Computed values

NbO$_2$Sr [P4/mmm] was studied in r2SCAN meta-GGA, where its energy of formation equals -2.49 eV per atom.
Within HSE06 hybrid DFT, Ca$_6$F$_{24}$Pt$_5$Rh [P$\bar{1}$] is found to have an energy of formation of -2.63 eV per atom.
alpha-AlNaO$_2$ was studied in r²SCAN+U, where its density equals 3.62 g/cm³. Experimentally, it has a density of 3.61 g/cm³ (α-NaFeO2 type, high-pressure form, synthesised at 110 kbar and 900 C).
Al$_3$Ga$_4$H$_4$K$_8$MnO$_{20}$ [P1] was studied in r2SCAN meta-GGA, where its volume equals 14.1 Å³ per atom.
AlBO$_6$SiV [P2$_1$/c] was studied in r²SCAN+U, where its net moment equals 0.00 μB per atom.
Within PBEsol+DMFT at 600 K with a fixed double counting, paramagnetic, C$_3$CaFe$_4$ [P4/mmm] (double counting: fixed, bands: pbesol, kelvin: 600) is found to have a paramagnet's gap by DMFT of 0.0 eV, a mass enhancement by DMFT of 1.77, an electronic heat capacity coefficient γ by DMFT, per formula unit of 50.1 mJ/(mol K²), a paramagnet's largest lasting local moment along one axis by DMFT of 0.61 μB and a largest instantaneous local moment along one axis by DMFT of 1.85 μB.
Sn$_4$V [Cmmm] was studied in r2SCAN meta-GGA, where its net moment equals 0.00 μB per atom.
Within r²SCAN+U, rhombohedral F$_3$Fe is found to have a largest atomic moment of 4.08 μB, a magnetisation of 0.00 T and a lead of parallel spins over the best other order of -135 meV per magnetic atom. In the lab, F3Fe (R-3c) shows an ordered moment of 4.45 μB (rhombohedral, for Fe, neutron diffraction) and a saturation magnetisation of 0.004 T (300 K).
The (10-10) surface of wurtzite ZnO [P63mc] was studied in r2SCAN meta-GGA, where its ionization potential equals 5.87 eV. In the lab, it shows an ionisation energy of 7.82 eV ((10-10) face).
the Cd$_{12}$Na$_2$S$_{13}$Se$_2$ (001) surface [P1] was studied in r²SCAN+rVV10, where its surface energy equals 0.25 J/m².
Within r2SCAN meta-GGA, Ti5Si2O [Cmcm] is found to have a density of 4.61 g/cm³, an energy above competing phases of 67 meV/atom, a cohesive energy of 5.66 eV/atom and a states at Fermi level of 0.42 per eV per atom.
AlO$_5$Sr$_2$Y [Pbcn] was studied in r2SCAN meta-GGA, where its density equals 4.48 g/cm³, its energy above competing phases equals 17 meV/atom and its cohesive energy equals 6.20 eV/atom.